DFT results

orthorhombic PbRb2S2 (No. 72)
functional: PET-OMAD-S (machine-learned potential)
volume: 35 Å^3/atom

hcp Fe (P63/mmc)
functional: HSEsol
volume: 9 Å^3/atom
experimental value: Fe (Im-3m): volume 11.64 Å³/atom (10 K, diffraction)